First-principles data

r²SCAN gives the (11-20) surface of GaAlBi2 [P3m1] (8.9 Å film) an ionization energy of 4.63 eV.
LAK gives the (11-20) Mg2CdZnS4 surface [R-3m] (5.5 Å film) an ionization energy of 4.81 eV.
HSE06@PBE gives the (10-10) surface of AlInO3 [P63/mmc] (11.3 Å film) an ionization energy of 6.82 eV.
GGA-PBEsol gives a (11-20) film of GaAl2Sb3 (about 9 Å thick ({110} on the underlying cubic axes), with As for the outermost Sb) an ionization energy of 4.94 eV.
rev-vdW-DF2 predicts that a sheet of SnSSe [P6_3mc] (4 layers) (remark: doubtful) has an ionization energy of 6.60 eV.
GGA-PBE gives the (010) Sc2GaN3 surface [Immm] (6.7 Å film) an ionization energy of 4.13 eV.
LAK gives the (001) surface of Sc2AlN3 [Immm] (9.2 Å film) an ionization energy of 3.62 eV.
r²SCAN predicts that the (010) GeSi2N4 surface [P2_1/m] (5.9 Å film) has an ionization energy of 6.43 eV.
PBE+D3(BJ) gives the (11-20) surface of Ge2SiC [R3m] (3.5 Å film) an ionization energy of 4.84 eV.
LDA gives the (110) surface of Ge [Ia-3] (7.3 Å film, hydrogen-capped) an ionization energy of 4.58 eV.
LDA gives a sheet of ordered Hf0.8Zr0.2Se2 [C2/m] (2 layers) an ionization energy of 5.74 eV.
HSE06@PBE gives the (11-20) SnGe2SeTe2 surface [P3m1] (4.2 Å film) an ionization energy of 5.11 eV.
GGA-PBEsol predicts that a sheet of Hf2SnS3Se3 has an ionization energy of 5.91 eV.
LDA gives a sheet of Bi4SSe5 [C2/m] (1 layer) an ionization energy of 6.12 eV.
GGA-PBE predicts that the (100) PbS2 surface [I4/mcm] (12.1 Å film) has an ionization energy of 4.68 eV.
revPBE+D3(BJ) predicts that the (110) ordered Mg0.8Zn0.2O surface [I4/mmm] (4.2 Å film) has an ionization energy of 4.65 eV.
revPBE predicts that the (11-20) surface of Sn2GeSeTe2 [P3m1] (8.5 Å film) has an ionization energy of 4.44 eV.
PW91 predicts that the (11-20) ordered Cd0.5Zn0.5S surface [R3m] (7.9 Å film) has an ionization energy of 6.02 eV.
r²SCAN+rVV10 predicts that a sheet of ZnWO4 [C2/c] (2 layers) has an ionization energy of 7.90 eV.
r²SCAN predicts that the (010) surface of monoclinic ZrO2 [P21/c] (7.8 Å film) has an ionization energy of 3.80 eV.
PW91 predicts that a (100) film of HfO2 (about 7 Å thick) has an ionization energy of 5.70 eV.
GGA-PBE gives the (001) surface of TiO2 [Pnma] (13.6 Å film) an ionization energy of 6.58 eV. In the lab, TiO2 (P42/mnm) shows an ionisation energy of 7.57 eV (single crystal, (001) face, UPS work function plus XPS valence-band edge).
r²SCAN gives a sheet of HfPtSSe3 [Pm] (2 layers) (remark: doubtful) an ionization energy of 5.48 eV.
r²SCAN+D3(BJ) gives a sheet of InGaSeTe [R3m] (2 layers) (remark: doubtful) an ionization energy of 5.89 eV.